## chalcopyrite AlAgS2, 1.5 GPa
DFT-PBEsol results
atomic volume: 20.3 Å3/atom
experiment: AlAgS2 (I-42d) at ambient pressure: volume = 20.80 Å³/atom (diffraction)

## rhombohedral HfSnPtSe6 (hafnium tin platinum selenide) (R3)
HSE06+D3(BJ) results
atomic volume: 23.2 Å3/atom

## tetragonal Al2CuNiPt2Ti2 (P-4m2), 2.5 GPa
DFT-PBEsol results
DOS near EF (about ±0.2 eV): 0.637 states/eV per atom

## tetragonal CsNaMg2P2 (cesium sodium magnesium phosphide) (P4mm)
DFT-PBEsol results
K0: 24 GPa